Calculated properties

monoclinic barium palladium mercury oxide Ba2Pd7Hg3O14 in C2/m, neutral V(O) center (site 5 of 5), 26-atom simulation cell, with respect to the elemental phases
functional: DFT-PBE
formation enthalpy: 1.56 eV

MgCdS2O8 in Amm2, N substituting for O (site 2 of 4), 12.5% N
functional: HSE06@PBE
computed HOMO-LUMO gap: 2.317 eV
total spin magnetic moment of the cell: 1 μB
maximum local spin moment: 0.280 μB

monoclinic CdSbS2Br in C2/m, (010) slab, t_film = 5.9 Å
functional: DFT-PBEsol
surface energy per unit area: 0.53 J m-2

AlInP2 in Cm
functional: DFT-PBE
computed energy gap: 1.65 eV
experiment: In0.5Al0.5P (zincblende random alloy, F-43m): smallest direct gap 2.6 eV (film, low-temperature optical absorption)

B2 MnRh, (110) slab, t_film = 12.7 Å
functional: r²SCAN+rVV10
remark: doubtful: it includes the strain energy of another functional's geometry
surface energy per unit area: 2.37 J m-2

orthorhombic magnesium cadmium zinc selenide MgCdZn3Se5 in Imm2
functional: HSE06@PBE
computed largest spacing between adjacent energy levels near the Fermi level: 2.160 eV
computed HOMO-LUMO gap: 2.160 eV

m-ZrO2, (010) slab, t_film = 5.2 Å
functional: HSE06@PBE
electron affinity (EA): 1.39 eV
experiment: ZrO2 (phase not stated): electron affinity 2.07 eV

monoclinic ordered NiGe0.5Si0.5 in P21
functional: PET-OMat-S (machine-learned potential)
B_0: 144 GPa

CaC2-type LaC2, (110) slab, t_film = 8.4 Å
functional: PET-OMat-S (machine-learned potential)
surface energy per unit area: 0.50 J m-2

rhombohedral Pb2CGe in R3m
functional: r²SCAN+SOC
DOS near E_F (about ±0.2 eV): 0.236 states/eV per atom
average electron speed at the Fermi level: 4.978 10⁵ m/s

orthorhombic niobium tungsten ruthenium nitride Nb2WRuN3 in Imm2
functional: DFT-PBE
computed energy gap: 0.00 eV

rock-salt AgBr in Fm-3m
functional: DFT-PBE
atomic volume: 24.9 Å3/atom
experiment: volume 24.04 Å³/atom (diffraction)

tetragonal ordered Hf0.5Zr0.5N in P4/mmm, (110) slab, t_film = 6.9 Å
functional: DFT-PBEsol
DOS near E_F (about ±0.2 eV): 0.360 states/eV per atom

tetragonal titanium cobalt nickel silicide TiCoNiSi2 in I-4m2, (100) slab, t_film = 3.6 Å
functional: DFT-PBEsol
surface energy per unit area: 2.33 J m-2

CdZnSe2 in R3m, (11-20) surface, 4.1 Å film
functional: DFT-PBEsol
E_vac − E_VBM: 5.78 eV

monoclinic barium bismuth chloride BaBi2Cl8 in C2/m
functional: AM05
atomic volume: 26.3 Å3/atom